{"compound": "LaYAl2O6", "space_group": "P4/mmm", "method": "PBEsol", "average volume per atom [Å³/atom]": 10.3}
{"compound": "Al8Se5S3", "space_group": "Pm", "system": "biaxial ε_∥ = +1.6%, (001) plane", "method": "PBE+D3(BJ)", "lattice constant a [angstrom]": 6.436, "length of lattice vector b [angstrom]": 3.719, "unit-cell edge length c [angstrom]": 16.06, "theoretical density [g cm⁻³]": 3.054, "average nearest-neighbor distance ⟨d_NN⟩ [angstrom]": 2.391, "smallest first-neighbour distance of aluminum [angstrom]": 2.339}
{"compound": "β-YPS", "system": "+3.38% [010]/[100] shear strain", "method": "r2SCAN", "calculated band gap E_g [eV]": 5.38}
{"compound": "Au3Bi3In2Sn", "space_group": "P3m1", "method": "revPBE", "electronic density of states near the Fermi level (within about 0.2 eV) [states/eV per atom]": 0.427}
{"compound": "TaNb3C4", "space_group": "Pmmm", "system": "-1.5% uniaxial strain along [001]", "method": "r2SCAN", "average volume per atom [Å³/atom]": 11.1}
{"compound": "La2YAl3O9", "space_group": "Cmmm", "system": "biaxial ε_∥ = +2%, (001) plane", "method": "PBE", "average volume per atom [Å³/atom]": 11.1}
{"compound": "InGaP2", "space_group": "P3m1", "system": "lattice parameters set to InGaAs2 values", "measured": "unstrained Ga0.5In0.5P (alloy, F-43m): band gap 1.92 eV (298 K, totally disordered alloy, near 1:1 Ga:In)", "method": "PBEsol", "remark": "doubtful: the gap is so narrow that the bands may be crossed or inverted", "calculated lowest direct band-gap energy E_dir [eV]": 0.070}
{"compound": "LuGaO3", "space_group": "P6_3/mmc", "method": "LAK", "conduction-band effective mass [m0]": 0.34}
{"compound": "Ni6Au6Ga3Al", "space_group": "P-6m2", "method": "PBE", "formation enthalpy [eV atom⁻¹]": -0.10}
{"compound": "MgH2", "space_group": "Imma", "system": "started as C2/m", "method": "WC", "remark": "doubtful: it includes the strain energy of another functional's geometry", "total energy with respect to the rutile-type structure [meV per atom]": 129.6}
{"compound": "NiAs2", "space_group": "Pa-3", "system": "on the lattice of PtAs2", "method": "SevenNet-0 (machine-learned potential)", "G_VRH [GPa]": 23.31, "Young's modulus (Voigt–Reuss–Hill average) [GPa]": 62.28, "elastic tensor component C11 [GPa]": 89.43, "elastic tensor component C12 [GPa]": 50.11, "elastic tensor component C44 [GPa]": 26.12, "Poisson's ratio (Hill)": 0.336}
{"compound": "HfZrNi2Si4", "space_group": "Pm", "system": "biaxial ε_∥ = +0.75%, (001) plane", "method": "PBEsol", "electronic density of states near the Fermi level (within about 0.2 eV) [states/eV per atom]": 0.294, "strain energy E_s [meV per atom]": 1.111, "average of the two in-plane principal stresses (tension taken as positive) [GPa]": 1.813}
{"compound": "Sc3GaAl2N6", "space_group": "Cm", "method": "r2SCAN", "remark": "doubtful", "hole effective mass (harmonic mean over directions) [m0]": 8.332}
{"compound": "HgCr2S4", "space_group": "Fd-3m", "system": "-2% uniaxial strain along [110]", "method": "PBEsol", "average volume per atom [Å³/atom]": 18.6}
{"compound": "HfTi3N4", "space_group": "C2/m", "method": "LDA (VWN)", "electronic density of states near the Fermi level (within about 0.2 eV) [states/eV per atom]": 0.420}
{"compound": "elemental magnesium", "space_group": "C2/m", "measured": "Mg (A3, P63/mmc): shear modulus 17.3 GPa (298 K); Mg (P63/mmc): Young's modulus 44.3 GPa (polycrystal, 293 K), transverse speed of sound 3.05 km/s (polycrystal, 295 K); Mg (hcp, P63/mmc): Poisson's ratio 0.29 (polycrystal), longitudinal speed of sound 5.78 km/s", "method": "PET-OMat-S (machine-learned potential)", "G_VRH [GPa]": 17.65, "Young's modulus (Voigt–Reuss–Hill average) [GPa]": 44.24, "structural energy difference relative to the P63/mmc form [meV per atom]": -2.23, "Poisson's ratio (Hill)": 0.254, "polycrystalline longitudinal sound velocity [km/s]": 5.487, "shear sound speed (polycrystalline) [km/s]": 3.152}
{"compound": "titanium monosilicide", "space_group": "Cmmm", "system": "biaxial ε_∥ = +1%, (010) plane", "method": "optB86b-vdW", "lowest zone-center optical phonon frequency (negative if imaginary) [cm⁻¹]": 142.1}
{"compound": "Cr3Nb2WN6", "space_group": "Cmmm", "method": "PBEsol", "electronic density of states near the Fermi level (within about 0.4 eV) [states/eV per atom]": 0.519, "spin polarization ratio near the Fermi energy [%]": 4.24, "maximum site-projected spin moment [μB]": 2.132}
{"compound": "WReO6", "space_group": "P4/mmm", "system": "+3% axial strain along [001] at fixed cross-section", "method": "AM05", "electronic density of states near the Fermi level (within about 0.2 eV) [states/eV per atom]": 0.168, "strain energy E_s [meV per atom]": 22.97, "uniaxial stress (tension positive) [GPa]": 17.05}
{"compound": "WMo4", "space_group": "Fmmm", "system": "biaxial ε_∥ = +1%, (001) plane", "method": "PBE", "maximum first-shell W–neighbour separation r_max [angstrom]": 2.772, "out-of-plane strain ε_⊥ for the (001) orientation [%]": -0.867}
{"compound": "HfNbGe2Si2", "space_group": "C2", "system": "+1% [010] uniaxial strain", "method": "WC", "electronic density of states near the Fermi level (within about 0.2 eV) [states/eV per atom]": 0.295}
{"compound": "TlRbH2", "space_group": "P4/mmm", "method": "PBE", "conduction-band effective mass [m0]": 0.23}
{"compound": "Ga3AlAs4", "space_group": "Cm", "system": "biaxial ε_∥ = +0.5%, (001) plane", "method": "PBEsol", "average volume per atom [Å³/atom]": 22.8}
{"compound": "alpha-Ga2O3", "space_group": "R-3c", "measured": "a = 4.982, c = 13.433 Å (powder), density 6.44 g/cm³ (alpha)", "method": "PBE", "lattice constant a [angstrom]": 5.066, "unit-cell edge length c [angstrom]": 13.64, "theoretical density [g cm⁻³]": 6.160, "average nearest-neighbor distance ⟨d_NN⟩ [angstrom]": 1.955, "smallest first-neighbour distance of oxygen [angstrom]": 1.955, "maximum first-shell O–neighbour separation r_max [angstrom]": 2.108}
{"compound": "Li2TaNbO6", "space_group": "Amm2", "method": "LDA", "average volume per atom [Å³/atom]": 13.4}
{"compound": "CoNiGeSi", "space_group": "Pmm2", "system": "+0.8% [001] uniaxial strain", "method": "PBEsol", "calculated band gap E_g [eV]": 0.00}
{"compound": "Na2Pb6BiSbO12", "space_group": "R-3", "method": "PBE", "average volume per atom [Å³/atom]": 16.3}
{"compound": "In2Ga2P2SbAs", "space_group": "P1", "method": "rev-vdW-DF2", "remark": "doubtful: it includes the strain energy of another functional's geometry", "E_rel (reference: Pm ordering, 62% unlike pairs) [meV per atom]": 11.40}
{"compound": "NiAs-type chromium monoarsenide", "space_group": "P6_3/mmc", "measured": "CrAs (orthorhombic MnP-type, Pnma): ordered moment 1.7 μB (powder, for Cr, neutron diffraction)", "method": "LDA", "electronic density of states near the Fermi level (within about 0.2 eV) [states/eV per atom]": 0.717, "Fermi-surface average of v_F [10⁵ m/s]": 3.106, "spin polarization ratio near the Fermi energy [%]": 18.49, "maximum site-projected spin moment [μB]": 2.027}
{"compound": "Sr4ICl7", "space_group": "Pm", "system": "lattice parameters set to Ba4ICl7 values", "method": "HSE06@PBE", "calculated band gap E_g [eV]": 5.68}
{"compound": "La2FeAlO6", "space_group": "R-3", "system": "+1.2% [1-100] uniaxial strain", "method": "PET-OMat-S (machine-learned potential)", "strain energy E_s [meV per atom]": -2.082, "uniaxial stress (tension positive) [GPa]": 0.785}
{"compound": "Pb6O", "space_group": "P-31c", "method": "PBE", "electronic density of states near the Fermi level (within about 0.4 eV) [states/eV per atom]": 0.471}